| Crystal | Space group | Functional | Remark | Volume per atom [Å³ per atom] | experiment |
|---|---|---|---|---|---|
| RuNiGeSi | Pmn21 | SevenNet-l3i5 (machine-learned potential) | - | 13.7 | - |
| TaNbN | #129 | r²SCAN | - | 13.1 | - |
| MgO | #216 | PET-OMat-S (machine-learned potential) | - | 12.3 | MgO (Fm-3m): volume = 9.34 Å³/atom (diffraction) |
| Cu2GaAlO4 | #164 | MACE-MPA-0 (machine-learned potential) | - | 10.9 | - |
| B19 TiPt | Pmma | MEAM (force field) | - | 15.8 | TiPt (Pm-3m): volume = 16.26 Å³/atom (diffraction) |
| chalcopyrite AgGaTe2 | - | PET-OMat-S (machine-learned potential) | - | 31.7 | volume = 29.51 Å³/atom (diffraction) |
| ZrTaIr2Si2 | #31 | PBEsol | - | 15.1 | - |
| Si2COS | #9 | MACE-MPA-0 (machine-learned potential) | - | 15.9 | - |
| PbSrNb2O6 | #121 | PBE | - | 13.5 | - |
| PdS2 | #61 | PET-OMAD-S (machine-learned potential) | - | 18.6 | volume = 18.99 Å³/atom (diffraction) |
| Sr2CN2Cl2 | #12 | revPBE+D3(BJ) | - | 21.4 | volume = 20.98 Å³/atom (diffraction) |
| Ag6SbAsO8 | #195 | LDA | - | 14.1 | - |
| TiPdSi2 | Pmn21 | PW91 | - | 14.8 | - |
| SnGe2N4 | P21/m | PBEsol | - | 13.7 | - |
| ScTaO4 | #119 | WC | - | 13.1 | - |
| Cs2AgBiI6 | #225 | PBEsol | - | 42.5 | - |
| AlTaO4 | #12 | PBEsol | - | 11.8 | volume = 11.73 Å³/atom (diffraction) |
| NaTi2O4 | Fd-3m | GFN1-xTB (tight binding) | - | 9.1 | NaTi2O4 (Pnma): volume = 10.51 Å³/atom (diffraction) |
| Au3In | Pmmn | PET-OMAD-S (machine-learned potential) | - | 17.8 | volume = 17.98 Å³/atom (diffraction) |
| IrO2 | P42/mnm | PET-OMat-S (machine-learned potential) | - | 11.0 | volume = 10.68 Å³/atom (diffraction) |
| palmierite-type Ba3Nb2O8 | - | PBEsol | - | 17.2 | volume = 17.29 Å³/atom (diffraction) |
| NiRu3Al4 | #229 | PBEsol | - | 12.8 | - |
| Pt2Sn3 | #194 | PET-OMat-S (machine-learned potential) | - | 22.4 | volume = 21.08 Å³/atom (diffraction) |
| FeSb2 | Pnnm | PBEsol | - | 19.3 | volume = 20.32 Å³/atom (diffraction) |
| InAlP2 | Cm | LDA | - | 22.4 | - |
| tetragonal SrZrO3 | I4/mcm | PBE | - | 14.2 | SrZrO3 (Pnma): volume = 13.79 Å³/atom (diffraction) |
| TaNb2AlCN3 | #25 | r²SCAN | - | 10.4 | - |
| Si5C3 | P-43m | PBEsol | - | 12.5 | - |
| In3GaO6 | #146 | MACE-MPA-0 (machine-learned potential) | - | 12.3 | - |
| Al | Fm-3m | PBE | - | 16.4 | volume = 16.60 Å³/atom (diffraction) |
| spinel Cr2MnO4 | - | PET-OMat-S (machine-learned potential) | not the ground state | 11.4 | volume = 10.72 Å³/atom (diffraction) |
| PtCoCuNi5 | #24 | EAM (force field) | - | 11.3 | - |